Computed values

Sc6Sn2N (space group P-3m1) | DFT-r2SCAN | density ρ: 4.771 g/cc | average nearest-neighbor distance: 2.421 Å | a-axis lattice constant: 6.344 Å | lattice parameter c: 5.204 Å | average distance from the N site to its 6 nearest neighbors: 2.206 Å
Pd7Cd (space group Fm-3m), +2.4% biaxial strain in the (110) plane | DFT-r2SCAN | density ρ: 11.29 g/cc | average nearest-neighbor distance: 2.731 Å | min. Cd–1NN distance: 2.731 Å | first-shell Cd bond distance (max.): 2.857 Å | (110) out-of-plane strain: -2.115 %
2H-TaS2 (space group P63/mmc) | r²SCAN+D3(BJ) | density ρ: 6.937 g/cc | average nearest-neighbor distance: 2.466 Å | a-axis lattice constant: 3.320 Å | lattice parameter c: 12.29 Å | smallest separation between any tantalum atom and another atom: 2.466 Å; vs experimental value: density 6.86 g/cm³ (hexagonal), a = 3.315 Å (powder X-ray diffraction)
Cd2Pb3S6Sn (space group P3m1, #156) | DFT-PBEsol | density ρ: 6.888 g/cc | average nearest-neighbor distance: 2.838 Å | a-axis lattice constant: 4.037 Å | lattice parameter c: 19.78 Å | average distance from the Cd site to its 6 nearest neighbors: 2.752 Å